Simulation summary

compound & symmetry & system & theory & remark & result & experiment \\
\hline
Ta3YLa2O12 & C2/c & - & r2SCAN, of the electrons alone, at long wavelengths & - & birefringence 0.102; refractive index 2.073 & - \\
ZnCsP & Cmce & - & r2SCAN+rVV10 & - & formation energy -0.56 eV per atom & - \\
PtZn2O4 & Imma & - & HSE06 hybrid DFT & - & calculated band gap 2.34 eV & - \\
SrBeSi & P63/mmc & (10-13) surface & r2SCAN meta-GGA & - & surface energy 1.07 J/m² & - \\
SrCN2 (strontium cyanamide) & I4/mcm & - & r2SCANh & - & volume 13.9 Å³ per atom & SrCN2 (R-3m): volume 17.12 Å³/atom (293 K, diffraction) \\
Rb2Ga2O(AsO4)2 & P-1 & - & r2SCAN meta-GGA & - & density 4.00 g/cm³; cohesive energy 4.38 eV/atom & - \\
Mn2CoCsO6 & P6_3/mcm & - & r2SCAN+U & the magnetic order is undecided & largest atomic moment 2.67 μB; magnetisation 0.47 T; lead of parallel spins over the best other order 0.0 meV per magnetic atom & - \\
WBaO3F2 & Pm & - & r2SCAN meta-GGA & - & volume 16.7 Å³ per atom & - \\
PaNdO4 & I4_1/amd & - & r2SCANh & 4f moments left out & magnetic moment 0.00 μB per atom & - \\
Zn2PI & Pna2_1 & - & r2SCAN+rVV10 & - & shear modulus 20 GPa; Young's modulus 53 GPa & - \\
CdBeSi2N4 & Pmn21 & - & HSE06 hybrid DFT & - & calculated band gap 4.16 eV & - \\
MoNOF7 & Cm & - & r2SCAN+rVV10 & - & calculated band gap 2.22 eV & - \\